Computed values

| Compound | Space group | Case | measured | Theory | Remark | Ionization potential [eV] |
|---|---|---|---|---|---|---|
| thortveitite-type Mg2As2O7 | C2/m | (110) surface, 5.2 Å film | - | PBE | - | 7.64 |
| GaAl3N4 | Cm | (010) surface, 4.7 Å film | - | PBEsol | - | 5.48 |
| HfSiO4(110) surface | I4_1/amd | 7.0 Å thick film | - | PBEsol | - | 7.87 |
| NaBeAs(11-20) surface | P6_3/mmc | 9.6 Å thick film | - | HSEsol | - | 5.04 |
| InSb-I(110) surface | - | 7.0 Å thick film | ionisation energy = 4.77 eV (single crystal, (110) face, photoelectric threshold) | BLYP | - | 4.36 |
| In2SeS | R3m | ultrathin sheet, 2-layer stack | - | PBE+rVV10L | doubtful | 5.71 |
| BiSb5Se3Te6 | Cm | ultrathin sheet, 2-layer stack | - | r2SCAN | doubtful | 5.00 |
| zinc blende HgSe(110) surface | F-43m | 8.9 Å thick film | HgSe (F-43m): ionisation energy = 5.8 eV (photoelectric threshold) | PBE+D3(BJ) | - | 5.38 |
| SiGe(10-10) surface | P6_3mc | 6.8 Å slab, dangling bonds saturated with H | - | r2SCAN | - | 4.69 |
| SiC | P-6m2 | ultrathin sheet, 2-layer stack | SiC (cubic, F-43m): ionisation energy = 7 eV (photoemission threshold) | PBE0@PBE | doubtful | 6.04 |
| Sb4SSe5 | - | ultrathin sheet | - | HSE06 | - | 5.64 |
| Sb4SSe2Te3 | - | sheet | - | LDA | doubtful | 5.08 |
| GaS | P-6m2 | ultrathin sheet, 1-layer | GaS (P63/mmc): ionisation energy = 6.5 eV (ultraviolet photoemission in ultrahigh vacuum) | LDA | - | 6.44 |
| CaMgC4(010) surface | Cm | 3.7 Å thick film | - | PBEsol+D3 | - | 6.74 |
| rock salt LiCl(001) surface | - | 10.2 Å thick film | - | LDA | - | 7.48 |
| alpha-cristobalite SiO2(001) surface | - | 7.1 Å thick film | SiO2 (amorphous): ionisation energy = 9.4 eV | r2SCAN | - | 8.36 |